Q: What does r²SCAN give for Cd<sub>3</sub>HgMg<sub>2</sub>Se<sub>6</sub> (space group P3m1)?
A: The density is 5.222 g/cm³, the mean distance to the nearest neighbour is 2.618 Å, the lattice constant a is 4.304 Å, the lattice constant c is 21.02 Å and the mean distance from the Se site to its 4 nearest neighbours is 2.634 Å.

Q: What does GGA-PBEsol give for Ag<sub>4</sub>LaMg<sub>2</sub>Sr<sub>5</sub> (space group I4/mmm)?
A: The density is 4.872 g/cm³, the mean distance to the nearest neighbour is 3.344 Å, the lattice constant a is 5.472 Å, the lattice constant c is 24.07 Å and the mean distance from the La site to its 14 nearest neighbours is 3.501 Å.

Q: What does GGA-PBEsol give for AgAu (space group P4/nmm)?
A: The density is 15.06 g/cm³, the mean distance to the nearest neighbour is 2.859 Å, the lattice constant a is 2.893 Å, the lattice constant c is 8.032 Å and the mean distance from the Au site to its 12 nearest neighbours is 2.880 Å.

Task: estimate the r²SCAN result for Br<sub>6</sub>CdPbTl<sub>2</sub> (space group R3).
Answer: density 5.660 g/cm³, mean distance to the nearest neighbour 2.915 Å, lattice constant a 7.928 Å, lattice constant c 19.53 Å and mean distance from the Cd site to its 6 nearest neighbours 2.786 Å

Q: What does r²SCAN give for AgPSr (space group P-6m2)?
A: The density is 5.307 g/cm³, the mean distance to the nearest neighbour is 2.783 Å, the lattice constant a is 4.364 Å, the lattice constant c is 4.296 Å and the mean distance from the Ag site to its 3 nearest neighbours is 2.519 Å.

Task: estimate the r²SCAN result for YGaAlAs3 (space group C2221).
Answer: density 4.330 g/cm³, mean distance to the nearest neighbour 2.524 Å, lattice constant a 6.070 Å, lattice constant b 17.41 Å, lattice constant c 5.958 Å and mean distance from the Y site to its 4 nearest neighbours 2.770 Å

Q: What does r²SCAN give for bismuth tantalate (BiTaO<sub>4</sub>) (space group Cmc2<sub>1</sub>)?
A: The density is 9.042 g/cm³, the mean distance to the nearest neighbour is 2.015 Å, the lattice constant a is 3.923 Å, the lattice constant b is 15.15 Å, the lattice constant c is 5.612 Å and the mean distance from the Ta site to its 6 nearest neighbours is 1.988 Å.
Experimentally, BiTaO4 (phase not stated) has a density of 9.149 g/cm³ (from XRD lattice parameters).

Q: What does GGA-PBEsol give for AgCu (space group Pmmn)?
A: The density is 10.03 g/cm³, the mean distance to the nearest neighbour is 2.638 Å, the lattice constant a is 2.721 Å, the lattice constant b is 4.456 Å, the lattice constant c is 4.681 Å and the mean distance from the Cu site to its 12 nearest neighbours is 2.710 Å.
Measurements on AgCu (amorphous) find a density of 9.75 g/cm³ (metallic glass).

Task: estimate the r²SCAN result for LaO<sub>6</sub>Sr<sub>2</sub>Ta (space group R-3).
Answer: density 6.438 g/cm³, mean distance to the nearest neighbour 2.139 Å, lattice constant a 6.066 Å, lattice constant c 14.36 Å and mean distance from Sr to its 3 nearest neighbours 2.495 Å

Q: What does r²SCAN give for ordered Hf<sub>0.5</sub>Ti<sub>0.5</sub>N (space group P-3m1)?
A: The density is 9.966 g/cm³, the mean distance to the nearest neighbour is 2.189 Å, the lattice constant a is 3.046 Å, the lattice constant c is 10.55 Å and the mean distance from the Ti site to its 6 nearest neighbours is 2.168 Å.

Q: What does r²SCAN give for WMo2 (space group Fmmm)?
A: The density is 13.17 g/cm³, the mean distance to the nearest neighbour is 2.735 Å, the lattice constant a is 3.161 Å, the lattice constant b is 4.475 Å, the lattice constant c is 13.40 Å and the mean distance from the W site to its 8 nearest neighbours is 2.739 Å.

Q: What does r²SCAN give for BiInO<sub>4</sub> (space group P2/c)?
A: The density is 8.217 g/cm³, the mean distance to the nearest neighbour is 2.092 Å, the lattice constant a is 4.947 Å, the lattice constant b is 5.876 Å, the lattice constant c is 5.395 Å and the β of the conventional cell is 91.66 °.

Q: What does r²SCAN give for C<sub>2</sub>Nb<sub>3</sub>P<sub>2</sub>Ta (space group P3m1)?
A: The density is 8.321 g/cm³, the mean distance to the nearest neighbour is 2.310 Å, the lattice constant a is 3.302 Å, the lattice constant c is 11.54 Å and the mean distance from the Ta site to its 3 nearest neighbours is 2.211 Å.

Task: estimate the r²SCAN result for CN<sub>2</sub>Nb<sub>6</sub> (space group P-31m).
Answer: density 8.071 g/cm³, mean distance to the nearest neighbour 2.170 Å, lattice constant a 5.341 Å, lattice constant c 4.975 Å and mean distance from the Nb site to its 3 nearest neighbours 2.172 Å

Task: estimate the r²SCAN result for Ca<sub>4</sub>Mg<sub>2</sub>STe<sub>5</sub> (space group C2/m).
Answer: density 4.188 g/cm³, mean distance to the nearest neighbour 2.932 Å, lattice constant a 7.594 Å, lattice constant b 12.96 Å, lattice constant c 7.582 Å and β of the conventional cell 110.9 °

Task: estimate the r²SCAN result for AlAu<sub>2</sub>Pt (space group I4/mcm).
Answer: density 15.94 g/cm³, mean distance to the nearest neighbour 2.649 Å, lattice constant a 5.510 Å, lattice constant c 8.457 Å and mean distance from the Au site to its 13 nearest neighbours 2.886 Å

Task: estimate the r²SCAN result for Cu<sub>4</sub>Te<sub>4</sub>Ti (space group I-42m).
Answer: density 6.309 g/cm³, mean distance to the nearest neighbour 2.569 Å, lattice constant a 5.955 Å, lattice constant c 12.06 Å and mean distance from the Te site to its 5 nearest neighbours 2.603 Å

Q: What does rVV10 give for Rb4SSe (space group R-3m)?
A: The density is 3.076 g/cm³, the mean distance to the nearest neighbour is 3.372 Å, the lattice constant a is 5.571 Å, the lattice constant c is 27.29 Å and the mean distance from the Rb site to its 3 nearest neighbours is 3.396 Å.

Task: estimate the HSE result for BaMnOS (space group P2<sub>1</sub>/m).
Answer: density 4.894 g/cm³, mean distance to the nearest neighbour 2.330 Å, lattice constant a 6.792 Å, lattice constant b 6.159 Å, lattice constant c 8.178 Å and β of the conventional cell 107.5 °

Q: What does r²SCAN give for CGaOSc (space group P6<sub>3</sub>mc)?
A: The density is 4.932 g/cm³, the mean distance to the nearest neighbour is 2.013 Å, the lattice constant a is 3.285 Å, the lattice constant c is 10.28 Å and the mean distance from the Ga site to its 4 nearest neighbours is 2.015 Å.

Q: What does r²SCAN give for GaIn<sub>2</sub>N<sub>3</sub> (space group I-4m2)?
A: The density is 6.708 g/cm³, the mean distance to the nearest neighbour is 2.066 Å, the lattice constant a is 3.402 Å, the lattice constant c is 14.60 Å and the mean distance from the N site to its 4 nearest neighbours is 2.094 Å.

Task: estimate the r²SCAN result for cobalt monoboride (CoB) (space group Pnma).
Answer: density 7.666 g/cm³, mean distance to the nearest neighbour 1.950 Å, lattice constant a 5.113 Å, lattice constant b 3.045 Å, lattice constant c 3.882 Å and mean distance from the Co site to its 7 nearest neighbours 2.094 Å
Experimentally, it has a density of 7.25 g/cm³ (orthorhombic) and a = 5.247, b = 3.045, c = 3.954 Å (Guinier powder XRD, on the paper's own axes).

Task: estimate the HSE result for Pb<sub>2</sub>S<sub>3</sub>Zn (space group C2/m).
Answer: density 6.613 g/cm³, mean distance to the nearest neighbour 2.510 Å, lattice constant a 12.46 Å, lattice constant b 5.862 Å, lattice constant c 4.080 Å and β of the conventional cell 103.9 °

Task: estimate the r²SCAN result for Al<sub>2</sub>HfZn<sub>3</sub> (space group P4/mmm).
Answer: density 7.447 g/cm³, mean distance to the nearest neighbour 2.709 Å, lattice constant a 3.254 Å, lattice constant c 9.027 Å and mean distance from the Al site to its 14 nearest neighbours 2.885 Å

Q: What does GGA-PBEsol give for Al<sub>4</sub>CuRh (space group P4/mcc)?
A: The density is 5.003 g/cm³, the mean distance to the nearest neighbour is 2.531 Å, the lattice constant a is 5.855 Å, the lattice constant c is 5.314 Å and the mean distance from the Rh site to its 10 nearest neighbours is 2.554 Å.

Task: estimate the HSE result for CdCsNaO<sub>2</sub> (space group C2/m).
Answer: density 5.214 g/cm³, mean distance to the nearest neighbour 2.401 Å, lattice constant a 12.56 Å, lattice constant b 3.845 Å, lattice constant c 9.306 Å and β of the conventional cell 121.7 °

Task: estimate the r²SCAN result for PdScSn (space group P6<sub>3</sub>mc).
Answer: density 7.483 g/cm³, mean distance to the nearest neighbour 2.753 Å, lattice constant a 4.531 Å, lattice constant c 6.741 Å and mean distance from the Pd site to its 7 nearest neighbours 2.792 Å

Q: What does r²SCAN give for AlCaZn<sub>2</sub> (space group R-3m)?
A: The density is 3.947 g/cm³, the mean distance to the nearest neighbour is 2.715 Å, the lattice constant a is 4.306 Å, the lattice constant c is 15.55 Å and the mean distance from the Zn site to its 7 nearest neighbours is 2.740 Å.

Q: What does r²SCAN give for ordered Hg<sub>0.25</sub>Zn<sub>0.75</sub>S (space group P-43m)?
A: The density is 5.181 g/cm³, the mean distance to the nearest neighbour is 2.370 Å, the lattice constant a is 5.521 Å and the mean distance from the Hg site to its 4 nearest neighbours is 2.530 Å.

Q: What does GGA-PBEsol give for CoNiRh<sub>8</sub> (space group P2/m)?
A: The density is 12.02 g/cm³, the mean distance to the nearest neighbour is 2.590 Å, the lattice constant a is 4.598 Å, the lattice constant b is 2.649 Å, the lattice constant c is 10.78 Å and the β of the conventional cell is 98.25 °.

Q: What does r²SCAN give for AlW<sub>3</sub> (space group P4/mmm)?
A: The density is 15.49 g/cm³, the mean distance to the nearest neighbour is 2.724 Å, the lattice constant a is 4.338 Å, the lattice constant c is 3.296 Å and the mean distance from the Al site to its 8 nearest neighbours is 2.724 Å.

Task: estimate the GGA-PBEsol result for AlBr<sub>4</sub>Hg<sub>2</sub>In (space group Cm).
Answer: density 5.550 g/cm³, mean distance to the nearest neighbour 2.603 Å, lattice constant a 6.257 Å, lattice constant b 12.82 Å, lattice constant c 6.522 Å and β of the conventional cell 99.34 °